First-principles data

MgRb2Te2 (space group No. 72) by strained cells' levels (r2SCAN, without spin-orbit coupling) => deformation potential constant E1 for electrons 2.2 eV
(001) In2CuAsS2 surface (space group No. 119) by r2SCAN => ionization potential (IP) 5.27 eV
Ta5Si3N (space group P63/mcm), (11-22) surface by r2SCAN => surface energy σ 2.15 J m⁻²
MgBiO3 (space group No. 146) by Boltzmann equation in r2SCAN => wave-like tunneling fraction of the lattice thermal conductivity at 300 K from the Boltzmann transport equation with r2SCAN 12.00 %, ratio of maximum to minimum directional lattice thermal conductivity at 300 K from the Boltzmann transport equation with the r2SCAN functional 1.03, smallest eigenvalue of the κL tensor at 300 K (r2SCAN-BTE) 3.49 W/m-K, r2SCAN BTE mode-averaged phonon linewidth normalized by frequency at 300 K 3.10 %, r²SCAN-calculated mean κph at 300 K 3.53 W/m-K
Er2Ir3Sn5 (space group Cmc21) by isotropic Eliashberg theory in r2SCAN => Tc (isotropic Migdal–Eliashberg) 0.2 K
natisite-type lithium vanadyl silicate by r2SCAN+U => cell volume per atom 9.9 Å^3/atom [observed: volume = 9.98 Å³/atom (293 K, diffraction)]
Nb2ZrC3 (space group No. 71) by isotropic Eliashberg theory in r2SCAN => Tc (isotropic Migdal–Eliashberg) 9.2 K
ZnRaOS (space group No. 63) by HSE06 => calculated band gap 3.27 eV